At the SevenNet-0 (machine-learned potential) level, Hg3ZnS3Te (Pm, No. 6) (remark: without LO-TO splitting) shows an ω_max(Γ) of 251 cm-1.
According to r2SCAN+rVV10, BN (P-6m2, No. 187) (uniaxially strained by +1% along [0001]) (remark: without LO-TO splitting) has an ω_max(Γ) of 1375 cm-1. Experimentally, unstrained BN (hexagonal, AA' stacking, P63/mmc) has a highest zone-centre phonon of 1366 cm⁻¹ (Raman spectroscopy).
At the GAM level, CsLiI2 (P4/nmm, No. 129) (uniaxially strained by +1.5% along [001]) (remark: without LO-TO splitting) shows an ω_max(Γ) of 319 cm-1.
According to rVV10, CoPtSe4 (P2/m) (-3% uniaxial strain along [010]) (remark: without LO-TO splitting) has an ω_max(Γ) of 256 cm-1.
At the PET-OMAD-S (machine-learned potential) level, In2Ga2BAs5 (I-4m2, No. 119) (uniaxially strained by +1.5% along [110]) (remark: without LO-TO splitting) shows an ω_max(Γ) of 520 cm-1.
At the MACE-MPA-0 (machine-learned potential) level, Sc2GaP (Cmcm, No. 63) (under biaxial strain of -0.5% in the (001) plane) (remark: without LO-TO splitting) shows an ω_max(Γ) of 363 cm-1.
At the DFT-PBEsol level, ScGaAlN3 (Imm2, No. 44) (uniaxially strained by +0.75% along [010]) (remark: without LO-TO splitting) shows an ω_max(Γ) of 636 cm-1.
At the MACE-MPA-0 (machine-learned potential) level, InGaAs2O8 (P-1, No. 2) (remark: without LO-TO splitting) shows an ω_max(Γ) of 738 cm-1.